Compound & Space group & Case & experimental value & Functional & Result \\
\hline
WS2 & P31m, no. 157 & - & - & DD-RSH-CAM with spin-orbit coupling & offset of the lowest direct gap above the band gap calculated with DD-RSH-CAM 0.03 eV \\
Li4MoO5 & C2/c, no. 15 & - & Li4MoO5 (P-1): volume = 8.91 Å³/atom (diffraction) & r2SCAN+U & atomic volume 10 Å³/atom \\
PtZn3 & Pm-3m, no. 221 & (211) slab & - & r2SCAN & surface energy per unit area 1.1 J m-2 \\
Ba6IrO2 & C2/c & - & - & r2SCAN+rVV10 & bulk elastic modulus 10 GPa \\
HfTaNb2C2N2 & I4/mmm, no. 139 & - & - & anisotropic Eliashberg theory in PBEsol & superconducting critical temperature T_c (anisotropic Migdal–Eliashberg) 16.9 K \\
Cs4Mg3F10 & Cmce, no. 64 & - & - & r2SCAN & formation enthalpy -3.4 eV atom⁻¹ \\
Sc3HgN & Pm-3m, no. 221 & - & - & r2SCAN & atomic volume 17 Å³/atom \\
KLa2Sc2Ru2As2O5 & I4/mmm, no. 139 & - & - & r2SCAN with the coupling to phonons & electronic heat capacity coefficient γ_el (r2SCAN functional) 4.87 mJ/(mol K²) \\
MgBe2N2 & P-3m1, no. 164 & - & - & r2SCAN & net magnetic moment μ 0.0 Bohr magnetons per atom \\
NiGeO3 & R-3, no. 148 & - & - & r2SCAN+U+rVV10 & atomic volume 10 Å³/atom \\
Lu2ZrO5 & Cmc21, no. 36 & gap: HSE06, wavelength: 589, thickness: 500 & - & r2SCAN with independent particles and HSE06's gap & polarization anisotropy of the absorption onset 0.40 eV; α at λ = 589 nm 0.00 per μm; theoretical maximum solar cell efficiency for a film 500 nm thick 0.0 %; independent-particle electronic dielectric constant 3.55; Abbe's number 48.1 \\
CaLaGa4 & P6/mmm, no. 191 & (11-24) slab & - & r2SCAN+rVV10 & work function φ 3.6 eV \\